{"formula": "orthorhombic Sr2Si", "xc": "HSE06", "average volume per atom [Å^3/atom]": 33, "observed": "volume = 33.35 Å³/atom (diffraction)"}
{"formula": "Ti3Tc", "sg": "#71", "xc": "r2SCAN", "density ρ [g/cm^3]": 6.23, "decomposition energy (negative if stable) [meV/atom]": -15, "cohesion energy [eV/atom]": 5.40, "DOS at the Fermi level [per eV per atom]": 1.03}
{"formula": "TiSnO4", "sg": "#113", "xc": "HSE06", "static k value": 90}
{"formula": "AgCuMgSiTe4", "sg": "I-4", "xc": "strained cells' stresses (r2SCAN+rVV10)", "longitudinal elastic constant cl (input to AMSET) [GPa]": 74}
{"formula": "MnTa3Se8", "sg": "#164", "xc": "r2SCAN+rVV10", "formation energy [eV/atom]": -0.9}
{"formula": "Sc3TaN4", "sg": "P2/c", "xc": "r2SCAN", "bulk modulus K [GPa]": 247}
{"formula": "Hf2CuGe2", "sg": "P4/mbm", "case": "(211) surface", "xc": "r2SCAN", "surface energy [J m-2]": 1.4}
{"formula": "Mn2FeO5", "sg": "Cmcm", "xc": "HSE06", "calculated bandgap energy [eV]": 0.0}
{"formula": "zinc-blende BeO", "xc": "HSE06", "maximum directional lattice thermal conductivity κ_lat at room temperature (BTE with HSE06 force constants) [W m⁻¹ K⁻¹]": 468.40}
{"formula": "alpha-EuB2O4", "xc": "HSE06", "calculated Eg (direct) [eV]": 2.47}
{"formula": "Li2Tl2GeTe4", "sg": "#42", "xc": "r2SCAN+rVV10", "net magnetic moment μ [μ_B/atom]": 0.0}
{"formula": "Sc2SnTe4", "sg": "#62", "xc": "r2SCAN+rVV10", "calculated bandgap energy [eV]": 0.7}